Simulation summary

Hg₂ZnTe₃ in No. 5, +0.5% uniaxial strain parallel to [001] by PET-OMat-S (machine-learned potential) => volume 32 Å³ per atom
rock-salt barium sulfide, pressurized to 2 GPa by r2SCAN meta-GGA => volume 32 Å³ per atom [experiment: BaS (Fm-3m) at ambient pressure: volume 32.58 Å³/atom (diffraction)]
MnFe₃ in No. 12 by MEAM (force field) (remark: doubtful) => volume 12 Å³ per atom
ZnSn4S5 in I4/mmm by DFT (PBE) => volume 25 Å³ per atom
CuAu-I Ga₀.₅Al₀.₅As by DFT-LDA => volume 22 Å³ per atom
Hf₅NbN₆ in No. 12, +0.75% isotropic strain within the (001) plane by DFT (PBE) => volume 12 Å³ per atom
Lu3InN4 in Cmmm by DFT (PBEsol) => volume 13 Å³ per atom
Ga5P2As3 in I-4m2, -0.5% uniaxial strain along [100] by GFN1-xTB (tight binding) => volume 23 Å³ per atom
HfTiN in No. 31 by r2SCAN meta-GGA => volume 14 Å³ per atom
MgZn2O3 in C2, C2 order with 50% unlike pairs by MACE-MPA-0 (machine-learned potential) => volume 12 Å³ per atom
Si5C4Ge in P3m1, at 16 GPa by MACE-MPA-0 (machine-learned potential) => volume 11 Å³ per atom
L10 VIr, +1.5% isotropic strain within the (001) plane by r2SCAN meta-GGA => volume 14 Å³ per atom [experiment: unstrained VIr (P4/mmm): volume 13.79 Å³/atom (diffraction)]
Cr₃Ge in No. 223 by SevenNet-l3i5 (machine-learned potential) => volume 12 Å³ per atom
silver (Ag) by WC => volume 17 Å³ per atom [experiment: volume 16.87 Å³/atom (diffraction)]
ScMnWO₆ in No. 15 by PBE+U => volume 12 Å³ per atom
PdAu₂In₃ in No. 160, pressurized to 4 GPa by r2SCAN meta-GGA => volume 21 Å³ per atom